First-principles data

At the r²SCAN+rVV10 level, C12H8AgF3N2O4S (P-1) shows an energy above the convex hull of 317 meV per atom, an atomization energy per atom of 4.98 eV per atom and a mass density of 2.17 g/cm³.
According to r²SCAN, the 119Sn Mössbauer spectrum of Ba2MgPt3Sn4 (P-4m2) has a mean isomer shift δ with respect to CaSnO3 or SnO2 of 1.85 mm/s.
At the r²SCAN level, ZrNi2Al3 (P6/mmm, hexagonal) shows a 4d-projected electron count per Zr site in the occupied bands of 3.0, a band center ε_4d − E_F of occupied Zr states of -2.20 eV, a 3d-projected electron count per Ni site in the occupied bands of 8.9, a band center ε_3d − E_F of occupied Ni states of -2.33 eV, a 3p-projected electron count per Al site in the occupied bands of 2.5 and a band center ε_3p − E_F of occupied Al states of -3.82 eV.
At the r²SCAN level, Yb2TeO6 (P321, trigonal) shows a mean atoms-in-molecules (AIM) charge on Yb of 2.23 e, a mean atoms-in-molecules (AIM) charge on Te of 3.46 e and a mean atoms-in-molecules (AIM) charge on O of -1.32 e.
At the r²SCAN+rVV10 level, Rb2SrUS4 (P2/m, monoclinic) shows a volume magnetization μ_0M of 0.10 T.
At the r²SCAN level, CaSc2Pt2 (I4/mmm, tetragonal) shows a magnitude of the Sc quadrupole coupling constant of 9.51 MHz and a highest-frequency Sc NQR line of 2.04 MHz.
According to r²SCAN+rVV10, BaPb2O2Te (P21/m) has a K/μ of 1.95, a P-wave velocity V_P of 2.63 km/s, a transverse acoustic velocity of 1.45 km/s, a Debye velocity of 1.62 km/s, a Debye temperature (Θ_D) of 162 K and a minimum lattice thermal conductivity of 0.35 W m-1 K-1.
At the r²SCAN level, Sr2Ga2Al3 (C2/m, monoclinic) shows a reflectance at 450 nm of 55 %, a reflectance at 550 nm of 53 %, a reflectance at 633 nm of 52 % and a reflectance at 650 nm of 52 %.
According to r²SCAN, FeCoAl2 (Pmma, orthorhombic) has a mean atoms-in-molecules (AIM) charge on Fe of -1.66 e, a mean atoms-in-molecules (AIM) charge on Co of -2.03 e and a mean atoms-in-molecules (AIM) charge on Al of 1.85 e.
According to r²SCAN+rVV10, C8H7I2NS2 (Pna2_1, orthorhombic) has a minimum carbon–hydrogen bond distance d_min of 1.08 angstrom, a minimum carbon–nitrogen bond distance d_min of 1.35 angstrom, a nearest-neighbour spacing d(C–C) of 1.39 angstrom, a minimum carbon–sulfur bond distance d_min of 1.69 angstrom, a minimum sulfur–iodine bond distance d_min of 2.75 angstrom and a nearest-neighbour spacing d(I–I) of 2.84 angstrom.
According to r²SCAN, NaLuMo2O8 (I-4, tetragonal) has a minimum molybdenum–oxygen bond distance d_min of 1.78 angstrom, a minimum lutetium–oxygen bond distance d_min of 2.33 angstrom and a minimum sodium–oxygen bond distance d_min of 2.44 angstrom.
According to r²SCAN+U+rVV10, Sr2CuO2Br2 (I4/mmm, tetragonal) has a minimum copper–oxygen bond distance d_min of 1.99 angstrom, a minimum strontium–oxygen bond distance d_min of 2.59 angstrom and a minimum copper–bromine bond distance d_min of 3.04 angstrom.
At the r²SCAN level, ScRh2Bi (Fm-3m, cubic) shows a wavelength at the reflectance minimum of 390 nm and a reflectivity at the dip of 34 %.
According to GW (G0W0 from r²SCAN), Li3TaO4 (P2/c, monoclinic) has a calculated E_g of 7.08 eV. Experiment gives Li3TaO4 (alloy, Fm-3m) a band gap of 4.65 eV.
At the r²SCAN level, Sc4CNS2 (P-3m1) shows a B_0 of 141 GPa.
According to r²SCAN, Ce3Rh2 (R-3, rhombohedral) has a formation energy from the elements of -0.63 eV per atom.
According to r²SCAN, Ca3Rh7Ga2 (R-3m, rhombohedral) has a B_0 of 140 GPa.
According to r²SCAN+rVV10, TlBrF2 (C2/m, monoclinic) has an energy above the convex hull of 58 meV per atom, an atomization energy per atom of 2.91 eV per atom, a mass density of 6.38 g/cm³ and an energy of formation including the spin-orbit interaction of -1.484 eV per atom.
At the r²SCAN level, CaPd5Sn3 (Cmcm, orthorhombic) shows an imaginary part of the dielectric constant due to interband transitions at 0.5 eV of 77, an imaginary part of the dielectric constant due to interband transitions at 0.75 eV of 51, an imaginary part of the dielectric constant due to interband transitions at 1 eV of 42, an imaginary part of the dielectric constant due to interband transitions at 1.25 eV of 30, an imaginary part of the dielectric constant due to interband transitions at 1.5 eV of 24 and an imaginary part of the dielectric constant due to interband transitions at 2 eV of 16.
According to r²SCAN+U, Ba2CeUO6 (C2/m) has an average Bader volume per Ba atom of 24.6 Å3, an average Bader volume per Ce atom of 17.6 Å3, an average Bader volume per U atom of 15.2 Å3 and an average Bader volume per O atom of 15.4 Å3.
At the r²SCAN+U level, LiTl2MnF6 (I4/mmm) shows an average Bader volume per Li atom of 3.4 Å3, an average Bader volume per Tl atom of 24.6 Å3, an average Bader volume per Mn atom of 7.5 Å3 and an average Bader volume per F atom of 13.5 Å3.
According to r²SCAN, Pd7Bi2Se2 (C2/m) has an imaginary part of the dielectric constant due to interband transitions at 3 eV of 13 and an imaginary part of the dielectric constant due to interband transitions at 5 eV of 6.7.
At the r²SCAN level, Ba2Sr3Si4 (P2_1/c, monoclinic) shows a magnetic moment of 0.20 μ_B/atom.
According to r²SCAN with spin–orbit coupling, Heusler Au2MnIn has a spin magnetisation of 0.70 T.